formula; space group; method; result; observed
W24N47F; C2; r2SCANh; magnetic moment per atom 0.00 Bohr magnetons per atom; -
titanium digermanide; Cmcm; PBEsol; volume 15.7 Å³ per atom; TiGe2 (Fddd): volume = 15.97 Å³/atom (diffraction)
Ca3MoO6; R-3; HSE06; calculated direct band gap 4.03 eV; -
LiScTe2; P3m1; r²SCAN; calculated direct band gap 1.59 eV; -
HfRhAs; P63mc; r²SCAN; "density 10.91 g/cc; decomposition energy ΔEd (compound minus competing phases) 57 meV/atom; cohesive energy of the solid 5.91 eV per atom; density of states at the Fermi energy 0.01 per eV per atom"; -
carborundum; P63; r²SCAN; "density 3.11 g/cc; decomposition energy ΔEd (compound minus competing phases) 87 meV/atom; cohesive energy of the solid 6.35 eV per atom"; "SiC (α (hexagonal), P63mc): density = 3.217 g/cm³; SiC (β (cubic), F-43m): cohesive energy = 6.34 eV per atom"
BaBe2As2; P-3m1; r2SCAN+rVV10; E_f -0.68 eV per atom; -
(100)-oriented Ba2RuTaO6 surface; Fm-3m; r²SCAN; E_surf 1.28 J/m^2; -
Sr2Fe4GeAs3; Pmn21; r²SCAN; magnetic moment per atom 0.08 Bohr magnetons per atom; -
Ir2Ga2Si; Pbcn; r²SCAN; "density 12.26 g/cc; decomposition energy ΔEd (compound minus competing phases) 54 meV/atom; cohesive energy of the solid 5.46 eV per atom; density of states at the Fermi energy 0.05 per eV per atom"; -
LiBeSnPN4; Pc; r²SCAN; bulk modulus K 160 GPa; -
KLa2AgTe4; P21/c; r2SCAN+rVV10; "density 5.40 g/cc; decomposition energy ΔEd (compound minus competing phases) 33 meV/atom; cohesive energy of the solid 4.26 eV per atom"; -